* YMn2CmO3Se2 [C222]: HSE06 hybrid DFT calculated least direct gap 3.01 eV
* KIrO4 [#141]: HSE06 hybrid DFT calculated least direct gap 2.12 eV, density 4.25 g/cm³, energy above competing phases 167 meV/atom
* V2O5 [#35]: HSE06 hybrid DFT calculated least direct gap 3.54 eV; vs expt.: V2O5 (Pmmn): smallest direct gap = 2.3 eV (powder, diffuse reflectance)
* Zr2TiO6 [#2]: HSE06 hybrid DFT calculated least direct gap 4.72 eV
* Si2O3NH [#160]: HSE06 hybrid DFT calculated least direct gap 6.60 eV
* Cs2CaCl4 [#139]: r2SCAN0 calculated least direct gap 7.62 eV, calculated band gap with spin-orbit coupling 7.50 eV, density 2.98 g/cm³, energy above competing phases -1 meV/atom
* NiSO3·5H2O [#1]: HSE06 hybrid DFT calculated least direct gap 5.14 eV
* CaCu3CoGe2TaO12 [#2]: HSE06 hybrid DFT calculated least direct gap 3.61 eV, density 6.90 g/cm³
* NiCoScF7 [#2]: r2SCAN+U calculated least direct gap 3.59 eV
* Rb2HgSn [Cmcm]: HSE06 hybrid DFT calculated least direct gap 0.64 eV, calculated band gap with spin-orbit coupling 0.50 eV
* HfNb2O5 [#2]: r2SCAN meta-GGA calculated least direct gap 0.30 eV
* LaSc2NbS6 [#14]: r2SCAN+rVV10 calculated least direct gap 0.59 eV